Simulation summary

With PBEsol, we obtain for CrSi (chromium monosilicide) (P4/nmm) a cell volume per atom of 12 Å³/atom. Experimentally, CrSi (P213) has a volume of 12.33 Å³/atom (diffraction). With r2SCAN, we obtain for La3NiBi (Pnma) a cell volume per atom of 31 Å³/atom. With PBEsol, we obtain for Li2Hf5B8 (P-3m1) a cell volume per atom of 12 Å³/atom. With r2SCAN, we obtain for BaNb2O3 (I4/mmm) a cell volume per atom of 15 Å³/atom. Calculations on PbCu15Zn8AlSi7Te32 (P1) with HSEsol yield a cell volume per atom of 27 Å³/atom. With r2SCAN, we obtain for Mn6Fe4Ge5Si (P1) a cell volume per atom of 13 Å³/atom. With r2SCAN+rVV10, we obtain for MnIn4ON4 (Cmc2_1) a cell volume per atom of 15 Å³/atom. Calculations on LiY15In15AsO48 (P1) with HSE06 yield a cell volume per atom of 13 Å³/atom. With HSE06, we obtain for Na3Cu9P4S16 (P-4m2) a cell volume per atom of 19 Å³/atom. Calculations on U3(BO3)2Cl12 (R-3) with r2SCAN+rVV10 yield a cell volume per atom of 26 Å³/atom. With r2SCAN, we obtain for MgVOsIr (F-43m) a cell volume per atom of 14 Å³/atom. With r2SCAN+U, we obtain for PtMoO4 (P4/n) a cell volume per atom of 16 Å³/atom.